Computed values

Formula	Space group	Case	Method	Remark	Result	experimental value
Ti4Rh8NiPd3	I4/mmm	-	PET-OMat-S (machine-learned potential)	-	transverse speed of sound in a polycrystal 3.265 km/s; elastic Debye temperature 446.8 K	-
rhombohedral BaSrPtZn	R3m	-	rMS-RPBEl	-	computed band gap 0.00 eV	-
4H-silicon carbide	-	Nb-on-Si substitution (NbSi) (site 1 of 2), 1 in every 16 substituted	HISS	-	computed widest gap near the Fermi level 2.710 eV; computed gap between filled and empty levels 0.000 eV; net spin moment of the cell 1 μB; largest spin moment on one atom 0.455 μB	undoped SiC (4H, P63mc): band gap 3.2 eV (scanning tunnelling spectroscopy)
monoclinic silica	Cc	-	HSE06	-	computed widest gap near the Fermi level 7.423 eV; computed gap between filled and empty levels 7.423 eV	SiO2 (amorphous): band gap 9.1 eV
SrScAs	P4/nmm	-	PET-OMat-S (machine-learned potential)	-	bulk modulus 21 GPa	-
Ba3MnN3	P63/m	-	r2SCAN	doubtful: the cells may be in different spin or electronic states, so their differences needn't come from the stated change	density of states within about 0.4 eV of the Fermi level 0.392 states/eV per atom; spin polarisation near the Fermi level 54.20 %; largest spin moment on one atom 1.204 μB	-
orthorhombic MnFe₅PtPd	Amm2	-	PBEsol	-	lattice constant a 3.097 Å; lattice constant b 8.124 Å; lattice constant c 8.031 Å	-
monoclinic Ta₂WGe₃Si₃	C2	Hf-on-Ta substitution (HfTa), 1 in every 6 substituted	MS-B86bl	-	density of states within about 0.4 eV of the Fermi level 0.297 states/eV per atom	-
orthorhombic SrLaAgSe₃	Cmcm	neutral H in an interstitial position (Hᵢ), pure-element reservoirs, 36-atom supercell	rVV10	doubtful: it includes the strain energy of another functional's geometry	formation energy 1.79 eV	-
cubic ZrMnRh₂	Fm3̄m	neutral missing Zr atom (VZr), pure-element reservoirs, 32-atom supercell	r2SCAN	-	formation energy 3.79 eV	-
(001) monoclinic AlBiS₂ surface	P2/c	slab thickness = 11.8 Å	PET-OMat-S (machine-learned potential)	-	surface energy 0.27 J/m²	-
(112̄0) hexagonal CaLaPd₄Ga₂ surface	P6̄m2	slab thickness = 8.7 Å	r2SCAN	-	work function 3.61 eV	-
(010) orthorhombic SrMgAgAl₂ surface	Imm2	slab thickness = 9.0 Å	PBEsol	-	work function 3.32 eV	-
(101̄0) rhombohedral Sc₄RhPt₂Zn surface	R3̄m	slab thickness = 6.6 Å	PBEsol	-	density of states within about 0.2 eV of the Fermi level 0.772 states/eV per atom	-
(001) monoclinic Ti₂Ta₂C₃ surface	C2/m	slab thickness = 5.2 Å	PBEsol	-	density of states within about 0.2 eV of the Fermi level 0.822 states/eV per atom	-
HgGa2Po4	I-42m	(101) surface, 16.5 Å film	HSE06	-	ionization potential 5.09 eV	-